Simulation summary

NbAlSb [P4/nmm] / r²SCAN / volume: 19.7 Å³/atom
Ir2Nb9N8 [R3m] / r²SCAN / formation energy: -1.15 eV/atom
NiO₆Sr₄ [No. 167] / r²SCAN / density: 5.36 g/cm³ / energy above competing phases: 18 meV/atom / cohesive energy: 5.12 eV/atom
BaO₂Rb₂ [No. 164] / HSE06 / calculated band gap: 1.80 eV
O₁₅Sr₅Ta₄ [No. 165] / r²SCAN / shear modulus: 73 GPa / Young's modulus: 185 GPa
BaS₂Y (101̄7) [No. 166] / GGA-PBEsol / surface energy: 0.72 J/m2
Nb2AuN [Cmcm] / GGA-PBEsol / density: 11.75 g/cm³ / energy above competing phases: 24 meV/atom / states at Fermi level: 0.53 per eV per atom
GaRbS₆Si₂ [No. 1], point defect P_S / the study of a defect (r2SCAN, against HSE06's band edges) / defect's formation energy in mid-gap, under the growth that favours it: 1.03 eV / peak energy of the acceptor's emission: 1.87 eV
SbVW [No. 129] / r²SCAN / calculated band gap: 0.00 eV
Al₇Cu₂₄Pb (331) [No. 225] / r²SCAN / surface energy: 1.52 J/m2
Ga₂N₃Ti₄ [No. 166] / r²SCAN / volume: 12.0 Å³/atom
Ge₂YZr [No. 11] / r2SCAN+rVV10 / magnetic moment: 0.00 μB/atom
B₂Co₂CrW [No. 31] / r²SCAN / largest atomic moment: 1.89 μB / magnetisation: 0.00 T / size of the spin polarisation at Fermi level: 0.00 % / lead of parallel spins over the best other order: -72 meV per magnetic atom
pre-perovskite PbTiO3 [I4/m], (120) surface / r²SCAN / surface energy: 0.47 J/m2
GdIn₃O₉Y₂ [No. 185] / r²SCAN / bulk modulus: 157 GPa
Bi₂C₃Ga₂Zr₆ [No. 164] / r2SCAN+rVV10 / density: 7.67 g/cm³ / cohesive energy: 6.18 eV/atom / states at Fermi level: 0.314 per eV per atom
GeHfSi (010) [No. 63], slab: large / the study of adsorption in HSE06+D4 (starting from r2SCAN's structures) / adsorption energy of H by HSE06+D4: -0.12 eV / adsorption energy of OH by HSE06+D4: -0.19 eV / adsorption energy of H less that of OH by HSE06+D4: 0.07 eV
Zr5AgIn3 [P63/mcm], (0001) surface / r²SCAN / surface energy: 1.59 J/m2
CrGaO₅Si [No. 62] / r²SCAN / density: 4.25 g/cm³ / energy above competing phases: 24 meV/atom / cohesive energy: 5.67 eV/atom
Al₂As₂CuGaS₂ [No. 115] / r²SCAN / volume: 20.5 Å³/atom
Ho2MgRu2Si3 [Cmcm] / r²SCAN / bulk modulus: 114 GPa
Nb₃O₁₀V [No. 12] / r²SCAN / volume: 15.3 Å³/atom
CrO₄Ta (110) [No. 109] / r2SCAN+rVV10 / surface energy: 1.71 J/m2
O₅TcY₂ [No. 87] / r²SCAN / volume: 12.9 Å³/atom
Al4AsP3 [P63mc] / DD-r2SCANH with spin-orbit coupling / calculated band gap: 2.70 eV
Al₃Ge₂LiNa₆O₁₂ (111) [No. 1] / r²SCAN / surface energy: 1.11 J/m2
ordered Ge₀.₂₅Si₀.₇₅C [No. 186] / DD-RSH-CAM with spin-orbit coupling / calculated excess of the least direct gap over the band gap by DD-RSH-CAM: 0.07 eV
O₇Sn₂Ta₂ [No. 13], point defect N_O / r2SCAN+rVV10, against HSE06's band edges / defect's acceptor level, above the valence-band top: 0.83 eV / defect's deepest level, from the nearer band edge: 0.83 eV
Ge53Te [F-43m], (311) surface / r²SCAN / surface energy: 1.04 J/m2
TaPt3 [Pm-3m] / r²SCAN / bulk modulus: 283 GPa
SeSn [No. 63] / HSE06+D3 / magnetic moment: 0.00 μB/atom
AlSb [F-43m] / r2SCANh / calculated least direct gap: 2.52 eV / density: 4.22 g/cm³ / energy above competing phases: -307 meV/atom [experiment: smallest direct gap 2.22 eV, density 4.26 g/cm³ (cubic, 298 K)]